compound	symmetry	functional	remark	top optical phonon [cm-1]	experimental value
Sb2OSe2	C2/m	r2SCAN+rVV10	without LO-TO splitting	594	-
tetragonal barium dioxide	-	r²SCAN	without LO-TO splitting	908	highest zone-centre phonon 843 cm⁻¹ (powder, Raman)
BaMn2Si2O7	C2/c	r2SCAN+U	without LO-TO splitting	1011	-
ZnCdS<sub>2</sub>	P-4m2, #115	r²SCAN	without LO-TO splitting	308	-
GeAs<sub>2</sub>Se<sub>4</sub>	R-3m, #166	r2SCAN+rVV10	has imaginary modes; without LO-TO splitting	242	-
Mn<sub>2</sub>Na<sub>2</sub>Se<sub>3</sub>	C2/c, #15	r²SCAN	without LO-TO splitting	257	-
pyrochlore Lu2Ge2O7	Fd-3m	r²SCAN	without LO-TO splitting	783	-
dirubidium peroxide (Rb<sub>2</sub>O<sub>2</sub>)	Immm, #71	r²SCAN	without LO-TO splitting	828	highest zone-centre phonon 782 cm⁻¹ (powder, Raman)
Sn<sub>4</sub>Ca<sub>3</sub>SrO<sub>12</sub>	Pm, #6	r²SCAN	without LO-TO splitting	731	-
HfSn2	P6222	r²SCAN	without LO-TO splitting	172	-
MoW<sub>2</sub>Te<sub>4</sub>Se<sub>2</sub>	P3m1, #156	r2SCAN+rVV10	without LO-TO splitting	296	-
Ga<sub>3</sub>Pd<sub>7</sub>	C2/m, #12	r²SCAN	without LO-TO splitting	222	-
AsSe<sub>2</sub>	C2/m, #12	r2SCAN+rVV10	has imaginary modes; without LO-TO splitting	279	-
Th3P4-type Th<sub>3</sub>Sb<sub>4</sub>	-	r2SCAN+rVV10	without LO-TO splitting	149	-
TiCa<sub>2</sub>O<sub>4</sub>	Pnma, #62	r²SCAN	without LO-TO splitting	772	-
La<sub>2</sub>O<sub>4</sub>	Amm2, #38	r²SCAN	without LO-TO splitting	841	-
huangite CaAl<sub>6</sub>S<sub>4</sub>O<sub>28</sub>H<sub>12</sub>	-	r2SCAN+rVV10	without LO-TO splitting	3655	-
C<sub>8</sub>H<sub>8</sub>Cl<sub>2</sub>CoN<sub>2</sub>S<sub>2</sub>	C2/c, #15	r2SCAN+rVV10	without LO-TO splitting	3488	-
Cd<sub>4</sub>MgSe<sub>5</sub>	I-4, #82	r2SCAN+rVV10	without LO-TO splitting	282	-
WMnCa<sub>2</sub>N<sub>4</sub>	Pmn2<sub>1</sub>, #31	r²SCAN	without LO-TO splitting	885	-
AuEu<sub>3</sub>O<sub>6</sub>	P-1, #2	PBEsol+U	without LO-TO splitting	630	-
BaCaMgP2	Cmc21	r2SCAN+rVV10	without LO-TO splitting	337	-
Sn<sub>4</sub>Ni<sub>3</sub>	R-3m, #166	r²SCAN	without LO-TO splitting	237	-
vanadyl arsenate (VO(AsO<sub>4</sub>))	Pnma, #62	r²SCAN	has imaginary modes; without LO-TO splitting	1091	-